Calculated properties

compound & space group & case & observed & functional & remark & result \\
\hline
rhombohedral Al2As3Ga5P4 & R3m, no. 160 & Al-site Cd (next to 1 As and 3 P), 1/6 substitution & - & DFT (r2SCAN) & - & calculated maximum gap around the Fermi energy 1.344 eV; calculated HOMO-LUMO gap 0.000 eV \\
orthorhombic SrTe2 & Pnma, no. 62 & neutral vacancy on the Te sublattice (7-fold site), calculated in a cell of 24 atoms & - & DD-RSH-CAM & doubtful: the cells may differ in a second way, such as a distortion that only some of them made, so their differences needn't come from the stated change & calculated maximum gap around the Fermi energy 1.126 eV; calculated HOMO-LUMO gap 1.126 eV \\
24R-carborundum & - & C-site F (site 1 of 8), 4.17% F substitution & undoped SiC (24R, R3m): band gap 2.73 eV (indirect, exciton energy gap, free-exciton binding energy not added, low temperature, optical absorption and luminescence) & hybrid DFT (HSE06) & doubtful: the moment doesn't fit the electron count, so bands are partly filled on this k-mesh & calculated maximum gap around the Fermi energy 0.732 eV; calculated HOMO-LUMO gap 0.000 eV; net spin magnetic moment per cell 0.556 μ_B; max. atomic spin moment ms 0.062 μ_B \\
CaZnSbH & P3m1 & - & - & hybrid DFT (HSE06) & - & calculated maximum gap around the Fermi energy 1.552 eV; calculated HOMO-LUMO gap 1.552 eV \\
Y2Sc3InN6 & P2/m & As substituting for N (next to 4 Sc and 2 Y), 1 in 12 & - & HISS & - & calculated maximum gap around the Fermi energy 1.374 eV; calculated HOMO-LUMO gap 1.374 eV \\
tetragonal MnO7Si2Sr2 & P-421m, no. 113 & neutral antisite Si on the Mn sublattice, calculated in a cell of 48 atoms & - & hybrid DFT (HSE06) & doubtful: the moment doesn't fit the electron count, so bands are partly filled on this k-mesh & calculated maximum gap around the Fermi energy 2.690 eV; calculated HOMO-LUMO gap 0.000 eV; net spin magnetic moment per cell 14.75 μ_B; max. atomic spin moment ms 4.288 μ_B \\
tetragonal distrontium stannate (Sr2SnO4) & P42/ncm, no. 138 & - & Sr2SnO4 (Cmce): optical gap 4.6 eV (roughly, at an unstated temperature, by optical absorption) & MGGAC & - & calculated maximum gap around the Fermi energy 4.165 eV; calculated HOMO-LUMO gap 4.165 eV \\
monoclinic ordered Mg0.4Cd0.6S0.2Se0.8 & Cm, no. 8 & neutral S interstitial, calculated in a cell of 30 atoms & - & hybrid DFT (HSE06) & - & calculated maximum gap around the Fermi energy 2.148 eV; calculated HOMO-LUMO gap 2.148 eV \\
monoclinic ordered Mg0.5Cd0.5Se & Cm, no. 8 & Cd-site Li (site 2 of 2), 1/8 substitution & - & r2SCAN+D3(BJ) & - & calculated maximum gap around the Fermi energy 2.189 eV; calculated HOMO-LUMO gap 0.000 eV \\
trigonal HgSe3Zn2 & P3m1, no. 156 & - & - & hybrid DFT (HSE06) & - & calculated maximum gap around the Fermi energy 0.797 eV; calculated HOMO-LUMO gap 0.797 eV \\
monoclinic As2Ga2InP & Cm, no. 8 & neutral vacancy on the P sublattice, calculated in a cell of 36 atoms & - & hybrid DFT (HSE06) & - & calculated maximum gap around the Fermi energy 0.561 eV; calculated HOMO-LUMO gap 0.000 eV \\
LiAuP2 & Cc & neutral Au vacancy, 32-atom cell & - & DFT (r2SCAN) & - & calculated maximum gap around the Fermi energy 0.407 eV; calculated HOMO-LUMO gap 0.000 eV \\